Calculated properties

According to HSE06 hybrid DFT, Hf (Pm-3n, #223) has a calculated band gap of 0.00 eV. In experiments on Hf (phase not stated), the band gap is 0 eV (a metal, no gap).
At the EAM (force field) level, MoPt4 (I4/mmm, #139) shows a bulk modulus of 233 GPa.
At the r2SCAN meta-GGA level, La2Zr2O7 (C2/m) shows a mean distance from the Zr site to its 4 nearest neighbours of 2.000 Å.
At the DFT (PBEsol) level, BiS2Y2 (I4/mmm, #139) (remark: doubtful: the cell is unstable against strain in DFT) shows an elastic constant C11 of 41.27 GPa, an elastic constant C12 of 57.48 GPa, an elastic constant C13 of 26.50 GPa, an elastic constant C33 of 57.29 GPa and an elastic constant C44 of -4.94 GPa.
At the r2SCAN meta-GGA level, CdMnSn (P4/nmm) (remark: not the ground state) shows a volume of 21.6 Å³ per atom.
According to rev-vdW-DF2, F8InNb (Amm2, #38) has a mean electron mass of 0.65 electron masses.
At the r2SCAN meta-GGA level, BaCaCo4Ge8Mg4Sr2 (I4/mmm, #139) shows a calculated band gap of 0.00 eV.
At the HSE06 hybrid DFT level, Ag2BaSe2SiTe2 (Fmm2, #42) (uniaxial strain ε = +2% along [001]) shows a calculated band gap of 1.36 eV.
According to optB86b-vdW, Se3Ta2 (P21/m, #11) ((001) plane strained biaxially by +3%, remaining dimensions unchanged) has a density of states within about 0.2 eV of the Fermi level of 0.471 states/eV per atom.
According to HSE06 hybrid DFT, Rb3RhO4 (I4/mmm) (on the lattice of Cs3RhO4) has a calculated band gap of 1.04 eV.
According to r²SCAN+rVV10, MoP2 (Cmc21, #36) (under 9 GPa) has a density of states within about 0.2 eV of the Fermi level of 0.149 states/eV per atom.
At the HSE06 hybrid DFT level, alpha-AgGaO2 shows a lattice constant a of 3.002 Å, a lattice constant c of 18.57 Å, a density of 7.202 g/cm³ and a mean distance to the nearest neighbour of 2.025 Å. Measurements on AgGaO2 (R-3m) find a = 2.991, c = 18.555 Å (3-layer polytype, powder XRD).
According to r²SCAN+D3(BJ), C4H10O (P1) (at 6 GPa) has a volume of 5.8 Å³ per atom. Measurements on C4H10O (P1) at ambient pressure find a volume of 7.99 Å³/atom (110 K, diffraction).
According to DFT (PBEsol), MnNiRhZn (Pmmm, #47) has an energy of formation of -0.19 eV per atom.
At the r2SCAN meta-GGA level, Co4Rh3Ti (Pmm2, #25) (remark: doubtful) shows a density of states within about 0.2 eV of the Fermi level of 0.975 states/eV per atom, a spin polarisation near the Fermi level of -33.94 % and a largest spin moment on one atom of 2.015 μB.
At the HSE06 hybrid DFT level, InN2Zr (Fd-3m, #227) shows a calculated band gap of 0.00 eV.
According to SOGGA, Zr4N4BrClI2 (Aem2) (remark: doubtful: it includes the strain energy of another functional's geometry) has an energy of formation of -1.71 eV per atom.
According to DFT (PBEsol), La4NbSSe2 (Fmmm, #69) has a density of states within about 0.4 eV of the Fermi level of 0.937 states/eV per atom.
According to HSE06 hybrid DFT, La2MgZn3 (P4/mmm, #123) (under +3% shear between [110] and [001]) has a density of states within about 0.2 eV of the Fermi level of 0.719 states/eV per atom.
According to DFT (PBEsol), Li8Pt (I4/mmm, #139) has an energy of formation of -0.15 eV per atom.
At the DFT (PBEsol) level, BaFeO6ScSr (F-43m, #216) shows an energy of formation of -2.61 eV per atom.
At the r2SCAN meta-GGA level, β-USi2 (P6/mmm) (+3% biaxial strain in the (10-10) plane, other dimensions held) (remark: doubtful: the cell isn't fully relaxed; without LO-TO splitting) shows a top optical phonon of 458 cm⁻¹.
According to WC, AuInSr (Pnma, #62) (ε_biax = +1.5% in the (001) plane) has a density of states within about 0.4 eV of the Fermi level of 0.510 states/eV per atom.
At the r2SCAN meta-GGA level, CaGa3Li (I-4m2, #119) (uniaxial strain ε = -3% along [100]) shows a volume of 19.1 Å³ per atom.
According to EAM (force field), Ag8Ni (I4/mmm, #139) has a bulk modulus of 112 GPa.
According to DFT (PBEsol), Cu2S4SiSr (P-421m, #113) has a density of states within about 0.4 eV of the Fermi level of 0.516 states/eV per atom and an energy relative to the I-42m order of 296.5 meV/atom.
According to rev-vdW-DF2, HgMnF6 (C2/m) has a volume of 12.9 Å³ per atom.
According to DFT (PBEsol), alpha-Sr2VO4 (I4/mmm) (-1.5% biaxial strain in the (100) plane) has a calculated band gap of 0.00 eV. Experiment gives Sr2VO4 (I4/mmm) a band gap of 0.2 eV (film, optical conductivity).
According to TM, H-type La2O7Si2 (P-1, #2) (uniaxial strain ε = -1.5% along [010]) has a calculated smallest direct gap of 5.021 eV.
At the DFT-LDA level, L10 CoPt (P4/mmm, #123) shows a net moment of 1.04 μB per atom. In the lab, it shows a net moment of 1.2 μB/atom.
At the HSE06 hybrid DFT level, AuCs4H3 (Pmm2, #25) shows an energy relative to the Pmmm order of 0.020 meV/atom.
At the DFT (PBEsol) level, Ga3AlPAs3 (Pmm2) shows an energy of formation of -0.37 eV per atom.